Computed values

Crystal & Symmetry & Case & Method & Remark & Result & lab value \\
\hline
Ba2CaWO6 & C2/m & - & HISS+SOC & - & calculated band gap 5.17 eV & Ba2CaWO6 (I4/m): optical gap 3.6 eV (at room temperature, from the onset of optical absorption) \\
SrMgGa3 & No. 119 & - & hybrid DFT (HSE06) & - & elastic stiffness constant C33 107.7 GPa; elastic stiffness constant C44 46.32 GPa; Poisson's ratio νH in the Hill approximation 0.184; polycrystalline longitudinal elastic wave velocity vl 4.611 km/s; polycrystalline transverse sound velocity 2.870 km/s; θD from elastic constants 334.6 K & - \\
La5YAu4Ag2 & No. 107 & - & OFR2 & doubtful: it includes the strain energy of another functional's geometry & formation energy from the elements -0.62 eV per atom & - \\
AlScO3 & P21/m & - & DFT (PBEsol) & - & electron effective mass m* 2.58 m_e & - \\
LuMg5Pd3Zn3 & No. 44 & - & hybrid DFT (HSE06) & - & density of states within about 0.4 eV of the Fermi energy 0.315 states/eV per atom & - \\
HgCd2STe2 & No. 8 & - & DFT (PBEsol) & - & K0 47 GPa & - \\
quartz (silica) & No. 154 & +1% uniaxial strain along [0001] & PET-OMat-S+D3(BJ) (machine-learned potential) & - & directionally averaged lattice thermal conductivity κL at room temperature 7.092 W m-1 K-1; phonon thermal conductivity perpendicular to the c-axis at room temperature 5.232 W m-1 K-1; c-axis lattice thermal conductivity at room temperature 10.81 W m-1 K-1; average lattice thermal conductivity of the isotopically pure crystal at room temperature 7.110 W m-1 K-1 & unstrained SiO2 (low quartz, P3121): thermal conductivity 6 W/(m K) (single crystal, in the basal plane, 298 K); unstrained SiO2 (low-quartz, P3121): thermal conductivity 7.6 W/(m K) (298 K, average over crystal directions); unstrained SiO2 (quartz, P3121): thermal conductivity 11 W/(m K) (single crystal, along c, 273 to 290 K) \\
cubic perovskite BaMoO3 & Pm-3m & - & PBEsol+DMFT & - & largest lasting magnetic moment of any d shell in the paramagnetic regime 0.610 Bohr magnetons; maximum short-time (τ = 0) d-shell moment 1.806 Bohr magnetons; quasiparticle mass renormalisation 1.617 & - \\
cobalt trifluoride & No. 167 & - & PBEsol+SOC & - & net spin moment 0.71 μ_B/atom & - \\
LaPdP & No. 194 & - & DFT (r2SCAN) & - & softest optical mode frequency at q = 0 (negative if unstable) 78.10 1/cm & - \\
LaAg2SnGe & No. 107 & - & HISS & - & density of states within about 0.2 eV of the Fermi energy 0.186 states/eV per atom & - \\
Cs2RbAlF6 & No. 225 & - & SCAN+rVV10 & - & mean atomic volume 17.9 Å^3/atom & - \\
platinum ditelluride & No. 164 & - & TPSS & - & density of states within about 0.2 eV of the Fermi energy 0.421 states/eV per atom; average electron speed at the Fermi level 5.443 10⁵ m/s & - \\
La2ScAg3 & P4/mmm & - & hybrid DFT (HSE06) & - & softest optical mode frequency at q = 0 (negative if unstable) 54.14 1/cm & - \\
AgSr2LaSe4 & No. 10 & - & DFT (r2SCAN) & - & average Ag-site bond length (6 nearest neighbors) 3.030 Å & - \\
Ba3La & No. 187 & on the lattice of Ba3Sr & vdW-DF3-opt1 & - & density of states within about 0.2 eV of the Fermi energy 1.598 states/eV per atom & - \\